We ran r2SCAN on the (11$\bar{2}$4) CrAs surface (P6$_3$/mmc) and found that its surface energy is 1.3 J/m^2.
We ran r2SCAN on MgGe(BO$_3$)$_2$ (R$\bar{3}$) and found that its calculated band gap E$_g$ is 5.4 eV.
When 3R β-CuSCN (R3m) is calculated with HSE06, the calculated band gap E$_g$ is 3.4 eV. As measured, CuSCN (R3m) has a band gap of 3.6 eV (beta, hexagonal (rhombohedral), powder, UV-visible absorption).
We ran r2SCAN on K4Mg3BeTe4Cl4 (P1) and found that its mass density is 3.00 g/cc, its ΔE vs. competing phases is 40 meV per atom and its atomization energy per atom is 3.19 eV per atom.
We ran r2SCAN+rVV10 on the (001) Cs$_2$MgCd$_2$Te$_4$ surface (Ibam) and found that its ionization potential (IP) is 3.1 eV.
When Ca$_2$As (I4/mmm) is calculated with HSE06, the calculated band gap E$_g$ is 0.4 eV.
When In$_5$Zr$_5$Nb$_4$N$_6$ (P3m1) is calculated with r2SCAN, the volume is 16 Å^3/atom.
When CaTi$_2$O$_5$ (Pmmn) is calculated with r2SCAN, the formation energy is -3.4 eV per atom.
When Li$_3$SiS (R$\bar{3}$m) is calculated with r2SCAN, the shear modulus G is 40 GPa and the Young's modulus E is 92 GPa.
We ran r2SCAN+rVV10 on Na2LiSi2B6 (P-3m1) and found that its mass density is 2.03 g/cc, its ΔE vs. competing phases is 38 meV per atom and its atomization energy per atom is 4.79 eV per atom.
When CaLaAlSi (Amm2) is calculated with r2SCAN, the mass density is 3.61 g/cc, the atomization energy per atom is 4.14 eV per atom and the DOS at the Fermi level is 0.426 per eV per atom.
We ran r2SCAN on Mn$_2$FeN$_3$ (I4/mmm) and found that its magnetic moment is 0.0 μB per atom.